YGe3 (Cmcm) by AM05 (remark: doubtful: it includes the strain energy of another functional's geometry) → formation energy per atom -0.52 eV/atom
HP3-SiS2 by HSE06 → mean atomic volume 22.5 Å³/atom [experimental value: volume 21.34 Å³/atom (diffraction)]
Zr4RuRh3 (Amm2) by MS0 → calculated electronic band gap 0.00 eV
KAlO2 (No. 194) by RPA@r2SCAN → formation energy per atom -2.69 eV/atom [experimental value: KAlO2 (Pbca): formation enthalpy -1141 kJ/mol, or -2.956 eV/atom (298 K)]
TiNi2SiGe (No. 107), m/n superlattice, m = 1, n = 1 by PBEsol → mean atomic volume 13.1 Å³/atom
HfScNb2 (Cmm2) by vdW-DF2 → electronic density of states near the Fermi level (within about 0.4 eV) 1.655 states/eV per atom
ordered La2Se1.5S1.5 (No. 6), m/n superlattice, m = 1, n = 1 by HLE17 → hole eff. mass (directional harmonic avg.) 1.106 m0, median photon energy of the optical transitions 4.638 eV
HfTiGe2O8 (No. 13), m/n superlattice, m = 2, n = 2 by MS2 (remark: doubtful) → electron effective mass m* 3.11 m0
In3GaSe2S2 (No. 6) by r²SCAN → hole eff. mass (directional harmonic avg.) 0.408 m0
Zr2Ti2Mn3Rh (P4/mmm), 4 + 4 superlattice by PET-OMat-S (machine-learned potential) (remark: doubtful: it relaxed to a cell whose proportions differ from the given one's by over 8%) → formation energy per atom -0.35 eV/atom
KNaNb2O6 (No. 123), m/n superlattice, m = 1, n = 1 by HSE06 → formation energy per atom -2.63 eV/atom
Sc4FeCo (No. 97) by rVV10 (remark: doubtful: it includes the strain energy of another functional's geometry) → formation energy per atom -0.19 eV/atom
CdHgSn2Se2 (Pmma), 2 + 2 superlattice by r2SCAN-L (remark: doubtful: it includes the strain energy of another functional's geometry) → formation energy per atom -0.24 eV/atom
LuGe (No. 63) by N12 → mean atomic volume 20.4 Å³/atom
Mg2YSiGe (No. 65), m/n superlattice, m = 1, n = 1 by PET-OMat-S (machine-learned potential) → mean atomic volume 20.8 Å³/atom
CrSCl, sheet, two layers, parallel, Cl over Cl by TM (remark: doubtful) → E_vac − E_VBM 6.58 eV
VFeNiPt (No. 123), m/n superlattice, m = 1, n = 1 by rMS-RPBEl (remark: doubtful) → electronic density of states near the Fermi level (within about 0.4 eV) 0.652 states/eV per atom, spin polarization near E_F -77.06 %, largest on-site spin moment 2.571 Bohr magnetons
PtGe2 (No. 225) by SCAN → calculated electronic band gap 0.00 eV [experimental value: PtGe2 (Pnnm): band gap 0 eV (metallic, no gap)]
MgCo2Zn3SnSi (No. 156), m/n superlattice, m = 1, n = 1 by vdW-DF2 (remark: doubtful: it includes the strain energy of another functional's geometry) → formation energy per atom 0.05 eV/atom
orthorhombic PtSi (No. 62) by vdW-DF-cx → electronic density of states near the Fermi level (within about 0.4 eV) 0.247 states/eV per atom
MnCoZn2 (P4/mmm) by HSEsol → electronic density of states near the Fermi level (within about 0.4 eV) 0.242 states/eV per atom, spin polarization near E_F -3.41 %, largest on-site spin moment 3.905 Bohr magnetons
ordered Pd2Ge0.5Si0.5 (No. 123) by MACE-MPA-0 (machine-learned potential) → formation energy per atom -0.55 eV/atom
Cr3Mo3Ge2 (R32), 1 + 1 superlattice by r²SCAN → density ρ 9.083 g/cm³, nearest-neighbor distance averaged over all atoms 2.436 Å, lattice parameter a 6.735 Å, c-axis lattice parameter 8.226 Å, average distance from Cr to its 14 nearest neighbors 2.761 Å, average distance from Mo to its 14 nearest neighbors 2.768 Å
Zr2CN (Pmmm), 3 + 3 superlattice by r²SCAN → calculated electronic band gap 0.00 eV